Hg4BeSe5 (space group I-4), interstitial Na
functional: a hydrogen-like model (on r²SCAN+rVV10's band mass)
remark: a hydrogen-like estimate
donor ionization energy ΔED from the conduction band edge: 0.00 eV
distance of the deepest charge transition level from the closer band edge: 0.00 eV

2H-tantalum(IV) sulfide (space group P6_3/mmc, #194)
functional: rev-vdW-DF2
ΔHf: -1.12 eV/atom
observed: formation enthalpy = -354 kJ/mol (powder, Kubaschewski's thermochemical tables)

Ta5Al3B (space group P6_3/mcm, #193)
functional: r2SCAN
ΔHf: -0.45 eV/atom

Zn8SbO5(BO3)2(OH)3 (space group P1, #1), nonmagnetic calculation
functional: r²SCANh
calculated electronic band gap: 4.00 eV

La5Ni6In11 (space group Cmmm, #65)
functional: r2SCAN
mean E_vac for a set of vacancies: 1.10 eV

Sr2RhO3 (space group Immm), (001) surface
functional: r2SCAN
ionisation energy: 2.40 eV

Pd8Sn2As (space group P4/mmm, #123), (102) slab
functional: LDA
E_surf: 1.66 J m⁻²

WO3 (tungsten(VI) oxide) (space group P2_1/c, #14)
functional: an optimally tuned hybrid (PBE-based)
tuned fraction of short-range exact exchange: 21.7 %
Wannier spread Ω of the orbital used for tuning: 1.13 Å²

CaMg15Zn16S32 (space group I-4m2, #119)
functional: r²SCANh
magnetization M: 0.00 Bohr magnetons per atom

Al2GeS (space group I-42d, #122)
functional: rev-vdW-DF2
cell volume per atom: 22.2 Å3/atom

CsAuSiSe3 (space group C2/m, #12)
functional: r²SCAN+rVV10
mass per unit volume: 5.26 g/cm^3
energy above the lowest-energy combination of other phases: 5 meV/atom
energy of cohesion: 3.67 eV/atom

TiO(SO4) (titanium oxysulfate) (space group C2/c, #15)
functional: r2SCAN
cell volume per atom: 12.0 Å3/atom
observed: TiO(SO4) (Pnma): volume = 12.95 Å³/atom (298 K, diffraction)